tetragonal W7Ta intermetallic [P-4m2] by PET-MAD-S 1.6 (machine-learned potential) => bulk modulus 232 GPa
Ru2Ir [P-3m1] by PBEsol => bulk modulus 359 GPa [experimental value: Ru2Ir (alloy, P63/mmc): bulk modulus 316 GPa (X-ray diffraction in a diamond anvil cell)]
2H-SnS2 [P-3m1], -0.8% isotropic strain within the (0001) plane by PBE+D3(BJ) => bulk modulus 38 GPa [experimental value: unstrained SnS2 (P-3m1): bulk modulus 27.9 GPa]
A7 Sb, at a pressure of 2 GPa by PET-OMAD-S (machine-learned potential) => bulk modulus 54 GPa [experimental value: Sb (R-3m) at ambient pressure: bulk modulus 38 GPa (adiabatic, ultrasonics)]
AlB2-type VB2 [P6/mmm] by PBEsol => bulk modulus 299 GPa [experimental value: bulk modulus 322 GPa]
Ti2CuAl [I4/mmm] by PET-MAD-S 1.6 (machine-learned potential) => bulk modulus 119 GPa
wurtzite CdS [P63mc], at a pressure of 3 GPa by PBEsol => bulk modulus 75 GPa [experimental value: CdS (P63mc) at ambient pressure: bulk modulus 60.7 GPa]
body-centered cubic Na by PBEsol => bulk modulus 8 GPa [experimental value: bulk modulus 6.4 GPa (298 K)]